β′-RuTa, at a pressure of 8 GPa by WC → average DOS within approximately ±0.2 eV of the Fermi level 0.984 states/eV per atom, average band velocity magnitude at E_F 5.026 10⁵ m/s
V₆Ta₄GeSi (P-3m1, #164), biaxially strained by -1% in the (0001) plane by DFT (PBEsol) → average DOS within approximately ±0.4 eV of the Fermi level 0.969 states/eV per atom, strain energy E_s 3.324 meV atom⁻¹, average in-plane stress (tensile positive) -3.673 GPa
Mo₂Nb₄Zr₂Si₃Ge (C2, #5) by N12 → ΔE_f -0.7 eV atom⁻¹
Al₂ScLaO₆ (P4/mmm, #123), at a pressure of 3 GPa by hybrid DFT (HSE06) → computed direct band gap 4.112 eV
CaZn2O3 (I-4m2) by DFT (PBEsol) (remark: doubtful) → hole eff. mass (directional harmonic avg.) 2.001 m0
CuMg₃O₄ (R-3m, #166) by MACE-MPA-0 (machine-learned potential) → volume per atom 10 Å^3/atom
Zn₅Pb₂S₇ (R3m, #160) by DFT (r2SCAN) → D_calc 4.994 g/cm^3, mean NN distance 2.425 Å, lattice parameter along the a axis 3.872 Å, lattice constant c 74.18 Å, avg. NN distance at the Pb site (4 neighbors) 2.819 Å
Ir₄W (I4/m, #87), constrained to the WPt₄ lattice by vdW-DF-C09 → average DOS within approximately ±0.2 eV of the Fermi level 0.886 states/eV per atom
rock-salt SnS (Fm-3m), at 3 GPa by DFT (r2SCAN) → volume per atom 23 Å^3/atom; vs lab value: SnS (Fm-3m) at ambient pressure: volume = 24.39 Å³/atom (diffraction)
USb₂O₆ (P-3m1, #164) by DFT (r2SCAN) (remark: without LO-TO splitting) → ω_max(Γ) 616 cm^-1
α-Hg (R-3m) by DFT (LDA) → volume per atom 24 Å^3/atom; vs lab value: volume = 23.35 Å³/atom (diffraction)
NbNaS₂ (P-6m2, #187) by vdW-DF-C09 → Voigt–Reuss–Hill shear modulus 49.24 GPa, isotropic Young's modulus in the Voigt–Reuss–Hill (VRH) scheme 123.8 GPa, c11 171.3 GPa, c12 53.32 GPa, c13 39.49 GPa
Mn₂Ni₅Cu (I4/mmm, #139) by rMS-RPBEl (remark: doubtful: it includes the strain energy of another functional's geometry) → ΔE_f -0.2 eV atom⁻¹
Mg3Cd3Se2Te4 (P3m1) by hybrid DFT (HSE06) → computed bandgap 1.7 eV
Sn₂SeTe, ultrathin sheet by hybrid DFT (HSE06) → E_vac − E_VBM 4.5 eV
WTi₄C₄N (R-3m, #166) by rSCAN (remark: doubtful: it includes the strain energy of another functional's geometry) → ΔE_f -1.0 eV atom⁻¹
Pd₄ZrV₂Ge₂Si₂ (Immm, #71) by PET-OMat-S (machine-learned potential) → Voigt–Reuss–Hill shear modulus 41.77 GPa, isotropic Young's modulus in the Voigt–Reuss–Hill (VRH) scheme 113.5 GPa, ν_VRH 0.358, speed of sound (longitudinal, polycrystalline) 4.879 km/s, polycrystalline shear wave velocity 2.292 km/s, θ_D from the mean sound velocity 307.6 K
Cd₃HgSe₂Te₂ (R3m, #160), biaxially strained by -2% in the (10-10) plane by DFT (r2SCAN) → strain energy E_s 5.546 meV atom⁻¹, average in-plane stress (tensile positive) -1.296 GPa
MnMoAs (P4/nmm, #129) by RPA@r2SCAN → ΔE relative to the F-43m configuration 284.5 meV atom⁻¹
CdCN₂ (R-3m, #166), under +3.6% shear between [11-20] and [0001] by hybrid DFT (HSE06) → mean NN distance 1.515 Å, d_min(N–first shell) 1.226 Å, d_max from N to its first coordination shell 1.226 Å
Zn₂Zr₅C₃ (R-3m, #166) by hybrid DFT (HSE06) → average DOS within approximately ±0.2 eV of the Fermi level 0.365 states/eV per atom
Co₄Y₂SiGe (Amm2, #38), NSP calculation by DFT (r2SCAN) → average DOS within approximately ±0.4 eV of the Fermi level 0.710 states/eV per atom, relative energy (reference: run with ferromagnetic initial moments) 67.70 meV per Co atom
Ga₂Se₂S (R3m, #160) by rev-vdW-DF2 → volume per atom 22 Å^3/atom
ZnFe₂Si (P4/mmm, #123) by vdW-DF2 → computed bandgap 0.0 eV
Ba5SnS6 (C2/m), +3% biaxial strain in the (100) plane, other dimensions held by AM05 → computed direct band gap 2.551 eV
AuAg₃Ti₃ (Amm2, #38) by DFT (PBEsol) → ΔE_f -0.2 eV atom⁻¹
C6H4F4Cl2N2 (P-1) by HSE06+D3 → computed direct band gap 4.707 eV
NiV (P4/mmm, #123) by DFT (r2SCAN) → volume per atom 12 Å^3/atom
Sn₂Cu₃Co₃ (Pm, #6) by DFT (PBEsol) → magnetic moment 0.1 Bohr magnetons per atom
MnIr (P4/mmm, #123) by DFT (LDA) → volume per atom 12 Å^3/atom; vs lab value: volume = 13.53 Å³/atom (diffraction)
K₂Sb₂SSe₃ (P1, #1), at a pressure of 6 GPa by hybrid DFT (HSE06) → computed direct band gap 1.452 eV, hole eff. mass (directional harmonic avg.) 0.511 m0
AgPS (Pnma, #62), under +1.5% shear between [010] and [100] by DFT (r2SCAN) → strain energy E_s 0.068 meV atom⁻¹, shear stress 0.072 GPa